DFT results

RbKSn2O3 in R-3m / SevenNet-0+D3(BJ) (machine-learned potential) / volume 21.7 Å³ per atom
hafnium disilicide in P6422, No. 181 / PET-OMat-S (machine-learned potential) / volume 16.3 Å³ per atom; vs measured: HfSi2 (Cmcm): volume 16.23 Å³/atom (diffraction)